First-principles data

Calculations on CsTlI2 in P4/mmm with DFT-PBE yield a shear modulus (Hill average) of 4.59 GPa, a Young's modulus (Hill average) of 12.30 GPa, an elastic constant C11 of 25.87 GPa, an elastic constant C12 of 6.25 GPa and an elastic constant C13 of 6.01 GPa. Calculations on ZrTiN2 in Cmmm (+1% biaxial strain in the (010) plane, other dimensions held) with DFT-PBEsol yield a density of states within about 0.4 eV of the Fermi level of 0.391 states/eV per atom, an energy relative to the unstrained cell of 4.099 meV/atom and a mean in-plane stress, positive in tension of 6.218 GPa. With DFT-HSE06, we obtain for Ag2TaNbS6 in Pmc21 a calculated band gap of 1.24 eV. Calculations on L12 YIn3 with DFT-r2SCAN yield a volume of 24.6 Å³/atom. In the lab, YIn3 (Pm-3m) shows a volume of 24.33 Å³/atom (diffraction). Calculations on B2 CeMg with DFT (LDA) yield a net magnetic moment of 0.38 μB/atom. Calculations on Zn2CdS3 in Cmc21 with DFT-PBE yield a formation energy of -0.74 eV/atom. Calculations on In2AlGaP3As in Pmm2 (at a pressure of 3 GPa) with SevenNet-0+D3(BJ) (machine-learned potential) yield a volume of 22.4 Å³/atom. With r2SCAN+D3(BJ)+SOC, we obtain for TiMoN2 in P-6m2 (cell parameters taken from ZrMoN2) a density of states within about 0.2 eV of the Fermi level of 0.537 states/eV per atom and a mean Fermi velocity of 2.005 10⁵ m/s. With DFT-r2SCAN, we obtain for ZrNb2N3 in P-62m a volume of 11.3 Å³/atom. With DFT-PBEsol, we obtain for LaCu2AlO4 in C2/m (at a pressure of 10 GPa) a lattice constant a of 11.21 Å, a lattice constant b of 3.123 Å, a lattice constant c of 5.832 Å, a density of 5.851 g/cm³ and a mean distance to the nearest neighbour of 1.863 Å. Calculations on CdHgSe2 in P3m1 (-1.5% uniaxial strain along [1-100]) with DFT-PBE yield an energy relative to the unstrained cell of 0.830 meV/atom and a uniaxial stress, positive in tension of -0.561 GPa. Calculations on PbSrTi2O6 in P4/mmm (on the lattice of BaSrTi2O6) with DFT-PBE yield a mean distance to the nearest neighbour of 2.153 Å and a mean distance from the Pb site to its 12 nearest neighbours of 2.839 Å. With DFT-HSE06, we obtain for In2Al2PAs3 in Pmm2 a calculated smallest direct gap of 1.624 eV. With DFT-PBEsol, we obtain for Fe3PtNi in P4mm a spin polarisation near the Fermi level of -41.72 % and a largest spin moment on one atom of 2.772 μB. Calculations on RuFe2Pt in P4/mmm with PET-OMat-S (machine-learned potential) yield a bulk modulus of 154 GPa. With DFT (LDA), we obtain for SrNbBiS6 in P312 a density of states within about 0.2 eV of the Fermi level of 0.438 states/eV per atom. Calculations on NdVO3 in Pm-3m with r2SCAN+rVV10 yield a net magnetic moment of 1.00 μB/atom. With PET-OMat-S (machine-learned potential), we obtain for Fe2CoNi in P4/mmm a formation energy of 0.00 eV/atom. Calculations on ZrVSe4 in Pc (under biaxial strain of -1.2% in the (001) plane) with DFT-PBEsol yield a net magnetic moment of 0.17 μB/atom. Calculations on In3Ga2P3As2 in Imm2 (+1.5% biaxial strain in (010), no Poisson relaxation) with SevenNet-0 (machine-learned potential) yield an energy relative to the unstrained cell of 4.385 meV/atom and a mean in-plane stress, positive in tension of 1.794 GPa. Calculations on Rb2CrW5O18 in Cmmm with PBE+U yield a largest spin moment on one atom of 2.110 μB. With DFT-PBE, we obtain for SiGe2N4 in R3m a formation energy of -0.19 eV/atom. Calculations on SrPbTi2S6 in P4/mmm (at 3 GPa) with rSCAN yield a density of states within about 0.2 eV of the Fermi level of 0.223 states/eV per atom. With PET-MAD-S 1.6 (machine-learned potential), we obtain for rorisite (CaFCl) in P4/nmm (under biaxial strain of +3.6% in the (100) plane) an energy relative to the unstrained cell of 11.73 meV/atom and a mean in-plane stress, positive in tension of 2.917 GPa. With RPBE, we obtain for HfN (hafnium nitride) in F-43m a longitudinal speed of sound in a polycrystal of 5.336 km/s, a transverse speed of sound in a polycrystal of 2.812 km/s and an elastic Debye temperature of 378.9 K. In the lab, HfN (NaCl type, Fm-3m) shows a Debye temperature of 291 K (298 K, diffraction, X-ray Debye-Waller factors). Calculations on WO3 (tungsten trioxide) in Pm-3m (under biaxial strain of +0.5% in the (001) plane) with DFT-PBEsol yield a volume of 13.9 Å³/atom. When unstrained WO3 (P21/c) is measured, the volume is 13.22 Å³/atom (diffraction). Calculations on Li3AgCl3Br in I4mm (uniaxial strain ε = -2% along [110]) with DFT-PBE yield a volume of 20.3 Å³/atom. Calculations on GaSb (gallium antimonide) (+2% biaxial strain in (001), no Poisson relaxation) with DFT-PBE yield a lowest optical phonon at the zone centre (negative if imaginary) of 199.7 cm⁻¹. With DFT-PBE, we obtain for InAlO3 in Cm (under biaxial strain of -1% in the (010) plane) a calculated smallest direct gap of 2.112 eV. With rigid-ion Morse (force field), we obtain for Ba2SnTiO6 in P4mm (remark: doubtful) an energy relative to the Amm2 structure of -3.96 meV/atom. Calculations on GeSi3 in P2/m (uniaxial strain ε = +0.5% along [100]) with GFN1-xTB (tight binding) (remark: doubtful: the gap is so narrow that the bands may be crossed or inverted) yield a calculated band gap of 0.05 eV. Calculations on Ca3Ag3P2As in P-6 with DFT-PBEsol (remark: doubtful) yield an elastic constant C44 of 52.42 GPa, a Poisson's ratio (Hill average) of 0.242, a longitudinal speed of sound in a polycrystal of 5.133 km/s, a transverse speed of sound in a polycrystal of 2.993 km/s and an elastic Debye temperature of 366.1 K.